First-principles data

Mn₄O₃S₃ [R32, No. 155], biaxial ε∥ = -1.5%, (0001) plane
functional: PBE
a-axis lattice constant: 5.413 Å
unit-cell edge length c: 15.30 Å
ρ_calc: 4.668 g/cm^3
avg. NN distance rNN: 2.100 Å
shortest bond length from Mn to its first coordination sphere: 2.032 Å
longest Mn–neighbour distance in the first coordination sphere: 2.222 Å

AsGe₂Sn [Pmm2, No. 25], pressurized to 4 GPa
functional: PBEsol
a-axis lattice constant: 5.277 Å
cell length b: 5.301 Å
unit-cell edge length c: 2.838 Å
ρ_calc: 7.089 g/cm^3
avg. NN distance rNN: 2.714 Å
shortest bond length from Ge to its first coordination sphere: 2.691 Å

Al₂HfO₆Pb [I4̄2m, No. 121]
functional: PBEsol
a-axis lattice constant: 5.219 Å
unit-cell edge length c: 7.586 Å
ρ_calc: 8.608 g/cm^3
avg. NN distance rNN: 1.997 Å
shortest bond length from O to its first coordination sphere: 1.896 Å
longest O–neighbour distance in the first coordination sphere: 2.110 Å

Hg₂STe [P4/mmm, No. 123], pressurized to 1 GPa
functional: PBEsol
a-axis lattice constant: 4.070 Å
unit-cell edge length c: 5.720 Å
ρ_calc: 9.828 g/cm^3
avg. NN distance rNN: 2.860 Å

MoN₇Ti₃Zr₃ [Cm, No. 8]
functional: PBE
a-axis lattice constant: 9.864 Å
cell length b: 4.436 Å
unit-cell edge length c: 7.006 Å
ρ_calc: 6.695 g/cm^3
avg. NN distance rNN: 2.154 Å
β (conventional cell): 98.42 deg

Li3Mn4CoO8 [C2/m]
functional: PBE+U
a-axis lattice constant: 10.30 Å
cell length b: 6.115 Å
unit-cell edge length c: 6.141 Å
β (conventional cell): 126.5 deg

CdHgSTe [P3m1, No. 156], uniaxial [0001] strain of +1.2%
functional: PBEsol
a-axis lattice constant: 4.339 Å
unit-cell edge length c: 7.254 Å
ρ_calc: 6.638 g/cm^3
avg. NN distance rNN: 2.618 Å
shortest bond length from Te to its first coordination sphere: 2.769 Å
longest Te–neighbour distance in the first coordination sphere: 2.828 Å

In2TeS [Fmmm], +0.8% biaxial strain in the (001) plane
functional: r2SCAN
a-axis lattice constant: 7.040 Å
cell length b: 11.85 Å
unit-cell edge length c: 11.70 Å
ρ_calc: 5.299 g/cm^3
avg. NN distance rNN: 2.838 Å
shortest bond length from Te to its first coordination sphere: 2.825 Å

AlGaInP₃ [Imm2, No. 44], biaxial ε∥ = +2%, (001) plane
functional: PBEsol
a-axis lattice constant: 4.025 Å
cell length b: 4.033 Å
unit-cell edge length c: 16.47 Å
ρ_calc: 3.782 g/cm^3
avg. NN distance rNN: 2.414 Å
shortest bond length from Ga to its first coordination sphere: 2.392 Å

Cs₂MnO₉Sn₃ [P6₃/mmc, No. 194]
functional: PBE+U
a-axis lattice constant: 7.279 Å
unit-cell edge length c: 10.35 Å

Mg₃Ru₂ [P4₁32, No. 213]
functional: PBEsol
a-axis lattice constant: 6.883 Å
ρ_calc: 5.604 g/cm^3
avg. NN distance rNN: 2.688 Å
measured: a = 6.935 Å (293 K, diffraction)

HfO₈Si₂Zr [I4̄m2, No. 119]
functional: PBEsol
a-axis lattice constant: 6.599 Å
unit-cell edge length c: 5.971 Å
ρ_calc: 5.796 g/cm^3
avg. NN distance rNN: 1.712 Å
shortest bond length from O to its first coordination sphere: 1.630 Å
longest O–neighbour distance in the first coordination sphere: 1.631 Å